Experimentally, PbCsCl3 (Pm-3m) has a volume of 35.22 Å³/atom (diffraction). With HSE06 hybrid DFT, we obtain for cubic PbCsCl3 a cell volume per atom of 37.0 Å³/atom.

Calculations on Ni2LuB2C (space group I4/mmm, No. 139) with r2SCAN+D4 yield a net spin moment of 0.00 μ_B/atom.

In experiments on CuSbS2 (Pnma), a = 6.021, b = 3.802, c = 14.501 Å (orthorhombic chalcostibite, powder XRD, on the paper's own axes). With r2SCAN+rVV10, we obtain for chalcostibite CuSbS2 (space group Pnma, No. 62) a unit-cell edge length a of 6.045 Å, a b-axis lattice constant of 3.772 Å and a c of 14.409 Å.

Calculations on 6H-perovskite MgBa3Sb2O9 with HSE06 hybrid DFT (remark: of the electrons alone, at long wavelengths) yield a real part of the refractive index of 1.88 and a linear birefringence of 0.0290.